DFT results

| Crystal | Symmetry | Case | Functional | Remark | Result | lab value |
|---|---|---|---|---|---|---|
| Ag3SbSe4 | I-42m | (101) slab | r²SCAN+rVV10 | perhaps lowered by a distortion | E_surf 0.30 J/m^2 | - |
| Ba3ZnAl4 | Pmmn | - | r2SCAN | - | calculated electronic band gap 0.00 eV | - |
| Mg3ZnS4 | Pmn21 | - | r²SCAN+rVV10 | - | volume per atom 21.6 Å³ per atom | - |
| Th5AsSe4 | Immm | - | r²SCAN+rVV10 | - | elongation of the equilibrium morphology 1.01; Wulff shape flatness 1.001; Wulff-averaged surface energy 0.88 J/m^2; E_f of a 5 nm nanoparticle -1.511 eV/atom; equilibrium morphology sphericity 0.81 | - |
| Hf2TcOs | Fm-3m | (331) slab | r2SCAN | - | E_surf 2.94 J/m^2 | - |
| Y7Ni4ScF32 | Cm | - | r²SCAN+U | - | volume per atom 12.8 Å³ per atom | - |
| In3AsTeSe2 | Cm | - | r²SCAN+rVV10 | - | calculated electronic band gap 0.71 eV | - |
| MgBeTe2 | I-42d | - | r2SCAN | - | r2SCAN electronic dielectric constant 5.96 | - |
| Ag8Se | I4/mmm | (101) surface | r²SCAN+rVV10 | - | E_vac − EF 4.84 eV | - |
| Ca7MgZr12O32 | Cm | no spin | r2SCAN | - | volume per atom 14.2 Å³ per atom | - |
| FeNi2 | Immm | - | r2SCAN | - | site magnetic moment (max.) 3.03 μ_B; magnetization 1.50 T; abs(P(EF)) 55 %; min(E_non-FM) − EFM 61 meV per magnetic atom | FeNi2 (alloy, Fm-3m): saturation moment per atom 1.444 μB (2 K, SQUID) |
| perovskite strontium hafnium sulfide | - | (121) slab | r2SCAN | - | E_surf 0.70 J/m^2 | - |